tetragonal Ti₂Sn₃O₁₀ (P-42₁m) by HSE06 => energy of formation -2.26 eV/atom
tetragonal InAsS₄ (I-4) by r2SCAN => energy of formation -0.31 eV/atom
rhombohedral Fe₄AlSi₃ (R3) by r2SCAN => energy of formation -0.26 eV/atom
monoclinic Ag₂CdGeSe₄ (Pc) by HSE06 => energy of formation -0.42 eV/atom
tetragonal SnGe₂O₆ (P4₂/mnm) by r2SCAN => energy of formation -1.80 eV/atom
monoclinic Cs₂Mg₂Te₃ (C2/m) by r2SCAN+rVV10 => energy of formation -1.21 eV/atom
monoclinic CaSb₂F₈ (C2/m) by r2SCAN+rVV10 => energy of formation -2.97 eV/atom
ilmenite-type manganese metastannate by r2SCAN => energy of formation -1.87 eV/atom
LaZn3As3 (Pnma) by r2SCAN+rVV10 => energy of formation -0.71 eV/atom
Ge2Te3 (C2) by r2SCAN => energy of formation -0.05 eV/atom
orthorhombic LiV₂N₃ (Cmcm) by r2SCAN => energy of formation -1.13 eV/atom
monoclinic Cu₂CoSiO₅ (C2/m) by r2SCAN+U => energy of formation -1.67 eV/atom
orthorhombic barium metavanadate (C222) by r2SCAN => energy of formation -2.84 eV/atom; vs measured: formation enthalpy = -2282 kJ/mol (298 K)
orthorhombic BaMn₂O₃ (Immm) by r2SCAN => energy of formation -2.25 eV/atom
tetragonal Ho₂O₂Se (I4/mmm) by r2SCAN => energy of formation -3.42 eV/atom
monoclinic NaSr₂AlP₃ (C2/m) by r2SCAN => energy of formation -1.07 eV/atom
rock-salt lanthanum antimonide (Fm-3m) by r2SCAN+rVV10 => energy of formation -1.52 eV/atom; vs measured: formation enthalpy = -261.1 kJ/mol (300 K, direct-reaction isoperibol calorimetry)
A15 Ti₃Au, non-spin-polarized by r2SCAN => energy of formation -0.39 eV/atom
cubic Laves phase ZrMo₂ by r2SCAN => energy of formation -0.13 eV/atom; vs measured: formation enthalpy = -17.4 kJ/mol, or -0.06011 eV/atom (powder, high-temperature direct synthesis calorimetry)
tetragonal V₂RuB₂ (P4/mbm) by r2SCAN => energy of formation -0.68 eV/atom
orthorhombic ScVO₃ (Ibca) by HSE06 => energy of formation -3.25 eV/atom
orthorhombic CdAsP (I2₁2₁2₁) by r2SCANh => energy of formation -0.16 eV/atom
cuspidine-type Gd₄Ga₂O₉ by r2SCAN => energy of formation -3.19 eV/atom
scheelite-type CaMoO4 (I41/a) by r2SCAN => energy of formation -2.75 eV/atom; vs measured: formation enthalpy = -1541.4 kJ/mol, or -2.6626 eV/atom (single crystal, 298 K)
orthorhombic MnTi₂O₅ (Cmcm) by r2SCAN+U => energy of formation -3.00 eV/atom
ScMg4Ni2 (I4/mmm), no spin by r2SCAN => energy of formation 0.09 eV/atom
scheelite europium orthovanadate by r2SCAN => energy of formation -2.97 eV/atom
orthorhombic Pd₄InSi (Pnma) by PBEsol => energy of formation -0.63 eV/atom
trigonal AlSiCN (P3m1), non-spin-polarized by r2SCAN => energy of formation -0.46 eV/atom
orthorhombic C₂H₆Se₂ (Fdd2) by r2SCAN+D4 => energy of formation -0.10 eV/atom
monoclinic AsTe₂ (C2/m) by rev-vdW-DF2 => energy of formation 0.04 eV/atom
CaNi2O4 (Cmcm) by r2SCAN => energy of formation -1.68 eV/atom